Computed values

Compound & Symmetry & System & Functional & E$_{vac}$ − E$_{VBM}$ [eV] & expt. \\
\hline
LiAgMoO4 & I-4 & (100) surface, 5.0 Å film & r²SCAN+rVV10 & 6.97 & - \\
Al4GaP3As2 & Cm & (010) surface, 7.8 Å film & GGA-PBEsol & 5.53 & - \\
BaNiF$_6$ (barium nickel fluoride) & - & (11$\bar{2}$0)-cut slab, thickness t ≈ 11 Å & GGA-PBEsol & 8.31 & - \\
Ga$_3$NP$_2$ & Imm2 & (010) surface plane, 21.9 Å slab & GGA-PBEsol & 5.24 & - \\
Cd$_2$MgSTe$_2$ & P3m1 & (11$\bar{2}$0) surface plane, 6.6 Å slab & HSEsol & 6.14 & - \\
Cu$_2$MgSSe$_3$Si & Cm & (010) surface plane, 11.9 Å slab & PBEsol+D3 & 5.45 & - \\
GeSe & Imm2 & (100) surface plane, 11.3 Å slab & r2SCAN meta-GGA & 5.30 & GeSe (orthorhombic layered, Pnma): ionisation energy = 5.12 eV ((100) face, UPS) \\
Pb$_7$S$_2$Se$_2$Te$_3$ & P$\bar{1}$ & (110) surface plane, 8.5 Å slab & r²SCAN+rVV10 & 4.92 & - \\
Sr$_2$YTaO$_6$ (strontium yttrium tantalum oxide) & P2$_1$/c & (010) surface plane, 11.7 Å slab & BEEF-vdW & 5.87 & - \\
SrTa$_2$O$_6$ (strontium tantalum oxide) & C2/m & (010) surface plane, 5.8 Å slab & GGA-PBEsol & 6.78 & - \\
GaSF & - & sheet & HSE06 hybrid DFT & 9.34 & - \\
In$_5$GaP$_6$ (indium gallium phosphide) & C2 & (100) surface plane, 12.3 Å slab & GGA-PBEsol & 5.18 & - \\